Computed values

crystal & space group & system & functional & remark & volume [Å³/atom] & measured \\
\hline
LaCrO3 & R-3c & -1.5% biaxial strain in the (10-10) plane & CHGNet 0.3.0 (machine-learned potential) & - & 12.1 & unstrained LaCrO3 (R-3c): volume = 11.79 Å³/atom (diffraction) \\
Hf$_{2}$PtNiSi$_{4}$ (hafnium platinum nickel silicide) & Pm, No. 6 & -0.75% biaxial strain in the (001) plane & PBEsol & - & 14.6 & - \\
2H-NbSe$_{2}$ & - & - & r2SCAN+D3(BJ) & doubtful: a label or description may not fit the structure that was computed & 22.3 & volume = 21.44 Å³/atom (diffraction) \\
C$_{2}$Si$_{5}$ & R3m, No. 160 & - & PBEsol & - & 13.3 & - \\
Mg-Ti-Ir-Al compound MgTiIrAl & F$\bar{4}$3m, No. 216 & - & HSE06 & - & 14.8 & - \\
Co-Pt-Pd compound Co$_{2}$PtPd$_{8}$ & C2/m, No. 12 & - & r2SCAN & - & 14.5 & - \\
NOBr & Pnma, No. 62 & - & rVV10 & - & 19.9 & - \\
Na$_{3}$TaS$_{4}$ (sodium tantalum sulfide) & I$\bar{4}$2m, No. 121 & - & MACE-MPA-0 (machine-learned potential) & - & 29.1 & - \\
Ca-Au-Sn compound CaAu$_{2}$Sn$_{7}$ & I4/mmm, No. 139 & +1.5% uniaxial strain along [001] & SevenNet-l3i5 (machine-learned potential) & - & 26.9 & - \\
Na$_{4}$Cu$_{2}$I$_{5}$Cl & C2/m, No. 12 & - & SevenNet-l3i5 (machine-learned potential) & - & 29.6 & - \\
Mn$_{16}$PbGe (manganese lead germanide) & C2/m, No. 12 & - & PBEsol & - & 11.2 & - \\
V$_{2}$AlB$_{2}$ (vanadium aluminum boride) & Cmmm, No. 65 & - & MACE-MPA-0 (machine-learned potential) & - & 10.2 & - \\
TiCo$_{2}$IrSi$_{5}$ (titanium cobalt iridium silicide) & P3m1, No. 156 & - & r2SCAN & - & 14.0 & - \\
La$_{6}$In$_{2}$AlGe (lanthanum indium aluminum germanide) & F222, No. 22 & - & HSE12 & - & 30.7 & - \\
Fe-Pt-Zn compound FePt$_{6}$Zn & P4/mmm, No. 123 & - & r2SCAN & - & 14.7 & - \\
Ba₂FePbS₆ & #123 & - & LDA & - & 23.5 & - \\
Lu$_{2}$Si$_{2}$Se$_{7}$ & C2/m, No. 12 & - & HSE06 & - & 27.6 & - \\
Hf-Ti-Pt-Ni compound HfTiPt$_{3}$Ni$_{3}$ & Fmmm, No. 69 & at 1.5 GPa & PET-MAD-S 1.6 (machine-learned potential) & - & 13.8 & - \\
Ba$_{2}$OsN$_{2}$ (barium osmium nitride) & I4/mmm, No. 139 & - & TM & - & 22.3 & - \\
Fe-Pt compound Fe$_{3}$Pt & P2/m, No. 10 & - & PBEsol & - & 12.6 & Fe3Pt (Pm-3m): volume = 14.49 Å³/atom (diffraction) \\
Hg$_{2}$Cd$_{3}$Se$_{4}$Te & Imm2, No. 44 & - & r2SCAN & - & 30.4 & - \\
ordered Cd$_{0.8}$Zn$_{0.2}$S & I$\bar{4}$m2, No. 119 & -2.4% biaxial strain in the (001) plane & WC & - & 23.4 & - \\
Zr-Pd-Cu-In compound ZrPdCuIn & F$\bar{4}$3m, No. 216 & - & r2SCAN & - & 17.1 & - \\
RbInI$_{4}$O$_{12}$ & C2, No. 5 & -0.5% biaxial strain in the (001) plane & PET-OMAD-S (machine-learned potential) & - & 16.8 & - \\
Sr4ZnCdO6 & C2/m & at 2 GPa & r2SCAN & - & 15.4 & - \\
TiCrIr₆ & #187 & - & HSE06 & - & 13.7 & - \\
SrTi$_{2}$HfO$_{6}$ (strontium titanium hafnium oxide) & P4/mmm, No. 123 & at 6 GPa & LDA & - & 10.8 & - \\
B2 CdO & - & - & WC & - & 12.0 & CdO (Fm-3m): volume = 12.95 Å³/atom (diffraction) \\
TaMo$_{3}$Se$_{6}$Te$_{2}$ & P3m1, No. 156 & - & rev-vdW-DF2 & - & 22.0 & - \\
Y$_{2}$Pd$_{3}$ZnSi$_{4}$ (yttrium palladium zinc silicide) & P$\bar{4}$m2, No. 115 & +2% biaxial strain in the (001) plane & HSE06 & - & 17.3 & - \\
cotunnite-type SnCl2 & Pnma & - & r2SCAN+rVV10 & - & 26.8 & volume = 26.49 Å³/atom (diffraction) \\
NaLiVF$_{6}$ (sodium lithium vanadium fluoride) & P312, No. 149 & - & r2SCAN & - & 11.1 & - \\